First-principles data

## Mg3ZnO4 (space group Pm-3m), +2% biaxial strain in the (001) plane
DFT (PBEsol) results
remark: without LO-TO splitting
highest phonon wavenumber at q = 0 (without LO–TO splitting): 536 cm^-1

## MoZrCrRu (space group P4mm)
DFT (r2SCAN) results
remark: without LO-TO splitting
highest phonon wavenumber at q = 0 (without LO–TO splitting): 302 cm^-1

## SrYCuS<sub>3</sub> (space group Cmcm, No. 63)
DFT (PBEsol) results
remark: without LO-TO splitting
highest phonon wavenumber at q = 0 (without LO–TO splitting): 304 cm^-1

## CsCuCdS2 (space group Cmme)
DFT (PBEsol) results
remark: without LO-TO splitting
highest phonon wavenumber at q = 0 (without LO–TO splitting): 401 cm^-1

## LiAlSe2 (space group P-3m1)
PET-OMAD-S (machine-learned potential) results
remark: without LO-TO splitting
highest phonon wavenumber at q = 0 (without LO–TO splitting): 423 cm^-1

## SbTe (space group I4/mmm, No. 139)
DFT (PBEsol) results
remark: without LO-TO splitting
highest phonon wavenumber at q = 0 (without LO–TO splitting): 135 cm^-1

## α-O (space group C2/m, No. 12)
DFT (LDA) results
remark: without LO-TO splitting
highest phonon wavenumber at q = 0 (without LO–TO splitting): 1615 cm^-1

## Ba<sub>3</sub>Sb<sub>2</sub>O<sub>8</sub> (space group R-3m, No. 166), at the lattice parameters of Ba<sub>3</sub>As<sub>2</sub>O<sub>8</sub>
DFT (PBEsol) results
remark: without LO-TO splitting
highest phonon wavenumber at q = 0 (without LO–TO splitting): 796 cm^-1

## Hf<sub>2</sub>Ti<sub>2</sub>O (space group P-3m1, No. 164), at the lattice parameters of Hf<sub>2</sub>Zr<sub>2</sub>O
hybrid DFT (HSE06) results
remark: without LO-TO splitting
highest phonon wavenumber at q = 0 (without LO–TO splitting): 362 cm^-1

## LaNbO4 (space group P4/nbm)
Hartree-Fock results
remark: without LO-TO splitting
highest phonon wavenumber at q = 0 (without LO–TO splitting): 878 cm^-1
expt.: LaNbO4 (monoclinic fergusonite, C2/c): highest zone-centre phonon = 803.4 cm⁻¹ (powder, 300 K, Raman spectroscopy)

## InGaO<sub>3</sub> II
DFT (r2SCAN) results
remark: without LO-TO splitting
highest phonon wavenumber at q = 0 (without LO–TO splitting): 674 cm^-1

## TaIr<sub>5</sub> (space group Cmmm, No. 65), +1.5% biaxial strain in (001), no Poisson relaxation
DFT (PBEsol) results
remark: without LO-TO splitting
highest phonon wavenumber at q = 0 (without LO–TO splitting): 194 cm^-1

## ScCuOS (space group P4/nmm, No. 129)
DFT (r2SCAN) results
remark: without LO-TO splitting
highest phonon wavenumber at q = 0 (without LO–TO splitting): 592 cm^-1

## Na3In3SeS5 (space group P31m)
DFT (PBEsol) results
remark: without LO-TO splitting
highest phonon wavenumber at q = 0 (without LO–TO splitting): 275 cm^-1

## Ga<sub>2</sub>BiSbO<sub>8</sub> (space group Immm, No. 71), at the lattice parameters of Al<sub>2</sub>BiSbO<sub>8</sub>
MACE-MPA-0 (machine-learned potential) results
remark: without LO-TO splitting
highest phonon wavenumber at q = 0 (without LO–TO splitting): 762 cm^-1

## ScVO4 (space group Cmcm)
SevenNet-0+D3(BJ) (machine-learned potential) results
remark: without LO-TO splitting
highest phonon wavenumber at q = 0 (without LO–TO splitting): 904 cm^-1
expt.: ScVO4 (I41/a): highest zone-centre phonon = 826.1 cm⁻¹ (powder, Raman)

## NaSnIrH<sub>6</sub> (space group P3m1, No. 156), at the lattice parameters of NaPbIrH<sub>6</sub>
DFT (r2SCAN) results
remark: without LO-TO splitting
highest phonon wavenumber at q = 0 (without LO–TO splitting): 2052 cm^-1

## NaH<sub>3</sub>N<sub>3</sub>C<sub>3</sub>O<sub>3</sub>Cl (space group R3m, No. 160), -0.75% (0001) biaxial strain
r2SCAN+D4 results
remark: without LO-TO splitting
highest phonon wavenumber at q = 0 (without LO–TO splitting): 3291 cm^-1

## SnGe<sub>6</sub>Si (space group P3m1, No. 156)
GFN1-xTB (tight binding) results
remark: without LO-TO splitting
highest phonon wavenumber at q = 0 (without LO–TO splitting): 312 cm^-1

## MgSc<sub>2</sub>GeO<sub>6</sub> (space group P-3m1, No. 164), +0.8% (0001) biaxial strain
rigid-ion Morse (force field) results
remark: without LO-TO splitting
highest phonon wavenumber at q = 0 (without LO–TO splitting): 920 cm^-1

## La<sub>6</sub>Cu<sub>3</sub>Ni (space group Amm2, No. 38), under uniaxial strain of +1% in the [010] direction, other dimensions fixed
PET-OMAD-S (machine-learned potential) results
remark: without LO-TO splitting
highest phonon wavenumber at q = 0 (without LO–TO splitting): 129 cm^-1

## GaAl<sub>2</sub>N<sub>3</sub> (space group I-4m2, No. 119)
DFT (r2SCAN) results
remark: without LO-TO splitting
highest phonon wavenumber at q = 0 (without LO–TO splitting): 790 cm^-1

## In<sub>4</sub>NP<sub>2</sub>Sb (space group P3m1, No. 156)
hybrid DFT (HSE06) results
remark: without LO-TO splitting
highest phonon wavenumber at q = 0 (without LO–TO splitting): 532 cm^-1

## CsKLi<sub>2</sub>ZrSe<sub>4</sub> (space group P2, No. 3)
DFT (r2SCAN) results
remark: without LO-TO splitting
highest phonon wavenumber at q = 0 (without LO–TO splitting): 406 cm^-1